Compound & Space group & Case & Functional & Remark & Result & measured \\
\hline
Sr$_{2}$Fe$_{3}$PoO$_{6}$ & I-42m & transition: Néel & HSE06 fit to orders, Monte Carlo & - & T_N (HSE06, fit to magnetic configurations) 777 K & - \\
CrSiTeO$_{7}$ & P2$_{1}$/c & - & r2SCAN+rVV10 & - & mean atomic volume 10.4 A^3/atom & - \\
FeIn$_{2}$SiSe$_{6}$ & P2$_{1}$2$_{1}$2 & - & r2SCAN+rVV10 & - & heat of formation -0.55 eV atom⁻¹ & - \\
niobium cobalt germanide Nb$_{5}$Co$_{4}$Ge & C2/m & - & r2SCAN & - & calculated band gap 0.00 eV & - \\
cobalt iron scandium oxide CoFe$_{2}$Sc$_{2}$O$_{7}$ & P6$_{3}$mc & - & r2SCAN+U & - & mean atomic volume 11.4 A^3/atom & - \\
TiMn2 & Fd-3m & no spin & r2SCAN & - & mean atomic volume 12.4 A^3/atom & TiMn2 (P63/mmc): volume = 13.38 Å³/atom (diffraction) \\
Mn$_{4}$CuZnGa$_{2}$ intermetallic & R-3m & (01-15) face & r2SCAN & perhaps lowered by a distortion & specific surface energy 1.40 J/m² & - \\
iron scandium oxide FeSc$_{3}$O$_{6}$ & Pna2$_{1}$ & - & HSE06 & - & calculated E$_{g}$ (direct) 4.56 eV; crystallographic density D$_{x}$ 3.99 g/cm^3 & - \\
V$_{12}$Ni$_{3}$Ga$_{4}$N$_{4}$S & R3 & - & r2SCAN & - & mean atomic volume 11.2 A^3/atom & - \\
lithium iron selenide LiFeSe$_{2}$ & P1 & - & r2SCAN+rVV10 & - & heat of formation -0.74 eV atom⁻¹ & - \\
manganese ruthenium silicide MnRu$_{3}$Si$_{4}$ & P1 & - & PBEsol+DMFT at 600 K with a fixed double counting & - & magnetic-ion contribution to the states at the poorer edge of the DMFT gap (0 if there is no gap or a wide band sets it) 0.00 % & - \\
PtSi3 & R-3m & - & r2SCAN & - & mean atomic volume 18.0 A^3/atom & - \\
nickel hafnium sulfide NiHfS$_{3}$ & Pnma & - & r2SCAN+rVV10 & - & heat of formation -1.25 eV atom⁻¹ & - \\
NiSb$_{2}$Te$_{5}$ & P-3m1 & - & r2SCAN+rVV10 & - & calculated band gap 0.00 eV & - \\
alpha-BaCu$_{2}$S$_{2}$ & - & (210) face & r2SCAN & - & ionization potential 3.83 eV & - \\
lanthanum scandium hafnium oxide LaScHfO$_{5}$ & Pbam & - & r2SCAN & - & crystallographic density D$_{x}$ 6.66 g/cm^3; energy above the convex hull of competing phases 58 meV per atom; crystal binding energy relative to isolated atoms 7.36 eV atom⁻¹ & - \\
mattagamite (cobalt ditelluride) & - & (110) face & r2SCAN+D4 & - & specific surface energy 0.71 J/m² & - \\
Rb7LiGe6Si2 & Pa-3 & - & r2SCAN & - & calculated band gap 1.70 eV & - \\
Sc2Nb3VN6 & P63/mcm & - & PBEsol & - & maximum on-site magnetic moment 1.40 μ_B; magnetic polarization J 0.19 T; absolute spin polarisation at the Fermi level 94 %; energy of the lowest non-ferromagnetic order relative to the ferromagnetic state 54 meV per magnetic atom & - \\
calcium zinc sulfide CaZn$_{3}$S$_{4}$ & Pmn2$_{1}$ & - & r2SCAN & - & mean atomic volume 20.6 A^3/atom & - \\
Cs$_{3}$In$_{5}$Si$_{4}$O$_{14}$ & P-6m2 & - & r2SCANh & - & calculated E$_{g}$ (direct) 3.20 eV; crystallographic density D$_{x}$ 5.46 g/cm^3; energy above the convex hull of competing phases 172 meV per atom & - \\
niobium germanide NbGe$_{6}$ & P2$_{1}$/c & - & r2SCAN & - & heat of formation -0.06 eV atom⁻¹ & - \\
MgSnSb2 & R3m & - & r2SCAN+rVV10 & - & bulk modulus B 39 GPa & - \\
Rb2HgO2 & I4/mmm & - & r2SCAN & - & bulk modulus B 29 GPa & - \\